LuYTl2Te3S in Pm | LMBJ (remark: doubtful) | electron band mass: 0.97 m_e
Pd3In in #221, (111) biaxial strain, ε_∥ = +1.5%, ε_⊥ = 0 | PBEsol | wavenumber of the lowest-lying optical phonon at the Brillouin zone centre (negative if imaginary): 115.0 cm⁻¹
VCrB2 in Amm2, at 10 GPa | HSE12s | near-Fermi-level density of states (DOS, window half-width ≈ 0.2 eV): 0.314 states/eV per atom | Fermi velocity averaged over the Fermi surface: 5.216 10⁵ m/s
B3N2P in I-4m2, -2.4% uniaxial strain along [110] | HSE06 | calculated lowest direct bandgap: 2.522 eV
Pd3Ir3GeSi2 in #174 | HSE06 | near-Fermi-level density of states (DOS, window half-width ≈ 0.2 eV): 0.474 states/eV per atom
Sr4BaO5 in I4/mmm | PBEsol | calculated bandgap: 2.06 eV
Mg2Rh2P in #127 | LDA | near-Fermi-level density of states (DOS, window half-width ≈ 0.2 eV): 0.463 states/eV per atom
Fe2PdPtNi4B4 in #38 | PBEsol | heat of formation: -0.21 eV per atom
Nb2OsNiSn2 in #122 | HSE06 | calculated lowest direct bandgap: 0.935 eV
NaCuS in #187 | PBEsol | elastic stiffness c33: 55.94 GPa | elastic stiffness c44: 13.41 GPa | Hill-averaged Poisson ratio: 0.289 | polycrystalline longitudinal elastic wave velocity v_l: 4.868 km/s | polycrystalline shear wave velocity: 2.653 km/s | Debye temperature (elastic): 337.2 K
TiPtAg in #129 | AM05 | near-Fermi-level density of states (DOS, window half-width ≈ 0.2 eV): 0.440 states/eV per atom
BaSr in #227 | r²SCAN+SOC | near-Fermi-level density of states (DOS, window half-width ≈ 0.2 eV): 1.527 states/eV per atom | Fermi velocity averaged over the Fermi surface: 2.367 10⁵ m/s
TeAsF in #156 | HSE06+D3 | calculated lowest direct bandgap: 2.019 eV
Y2O3 in #194 | BLYP (remark: without LO-TO splitting) | highest optical phonon frequency at Γ: 561 cm⁻¹ [expt.: Y2O3 (Ia-3): highest zone-centre phonon 592 cm⁻¹ (powder, Raman)]
Ga5Al3Sb4As4 in Amm2, -1.5% uniaxial strain along [100] | PBEsol | volume per atom: 25.5 A^3/atom
Sr6SnS8 in #225 | HSE06 | calculated bandgap: 2.12 eV
TlGaSSe in P63mc | PET-MAD-S 1.6+D3(BJ) (machine-learned potential) | volume per atom: 25.9 A^3/atom
VCu3 in #225 | AM05 (remark: without LO-TO splitting) | highest optical phonon frequency at Γ: 266 cm⁻¹
W4Si3Ge5 in #44 | PBEsol | volume per atom: 14.3 A^3/atom
ZrIn2Ga in #123 | optB86b-vdW | near-Fermi-level density of states (DOS, window half-width ≈ 0.2 eV): 0.402 states/eV per atom | Fermi velocity averaged over the Fermi surface: 6.462 10⁵ m/s
Si2CGe in #42, uniaxially strained by -2.4% along [001] | r²SCAN | a-axis length: 3.508 angstrom | cell length b: 8.915 angstrom | cell parameter along the c axis: 8.264 angstrom | D_calc: 3.619 g/cc | nearest-neighbor distance averaged over all atoms: 1.952 angstrom | shortest Si–X distance (X in the first shell): 1.920 angstrom
Ba2Sn3O8 in #12, (001) biaxial strain, ε = +0.75% | rigid-ion Morse (force field) | volume per atom: 16.5 A^3/atom
Li2CaOS in P4/mmm | LDA (remark: without LO-TO splitting) | highest optical phonon frequency at Γ: 530 cm⁻¹
Sc3CoAl3SiGe in #174 | WC | calculated bandgap: 0.00 eV
Al5N2AsSb2 in #8 | PBEsol | near-Fermi-level density of states (DOS, window half-width ≈ 0.2 eV): 0.154 states/eV per atom | polycrystalline shear modulus in the Voigt-Reuss-Hill approximation: 39.64 GPa | Young's modulus (Voigt–Reuss–Hill average): 102.6 GPa | Hill-averaged Poisson ratio: 0.294 | polycrystalline longitudinal elastic wave velocity v_l: 5.596 km/s | polycrystalline shear wave velocity: 3.021 km/s
MnFeAl2 in #123, (100) biaxial strain, ε_∥ = +2%, ε_⊥ = 0 | HSE06 (remark: without LO-TO splitting) | highest optical phonon frequency at Γ: 294 cm⁻¹
CVMo in #10 | r²SCAN | D_calc: 7.553 g/cc | nearest-neighbor distance averaged over all atoms: 2.055 angstrom | average distance from V to its 3 nearest neighbors: 2.049 angstrom | average distance from Mo to its 3 nearest neighbors: 2.081 angstrom
chalcopyrite AgAlSe2, at p = 1 GPa | HLE16 | average high-frequency dielectric constant: 4.905 | mean long-wavelength refractive index: 2.215 [expt.: AgAlSe2 (chalcopyrite, I-42d) at ambient pressure: refractive index 2.47]
Sn4SeS5 in Pm | r²SCAN+D3(BJ) | heat of formation: -0.50 eV per atom
Cd2Al in Cmmm | vdW-DF-C09 | wavenumber of the lowest-lying optical phonon at the Brillouin zone centre (negative if imaginary): 65.97 cm⁻¹
In4AlGaP2As4 in Cm, -1.5% biaxial strain in the (001) plane | HSE06 (remark: without LO-TO splitting) | highest optical phonon frequency at Γ: 370 cm⁻¹
Sc2CrMn2Fe in #12 | PBEsol (remark: doubtful) | polycrystalline longitudinal elastic wave velocity v_l: 6.030 km/s | polycrystalline shear wave velocity: 2.941 km/s | Debye temperature (elastic): 412.0 K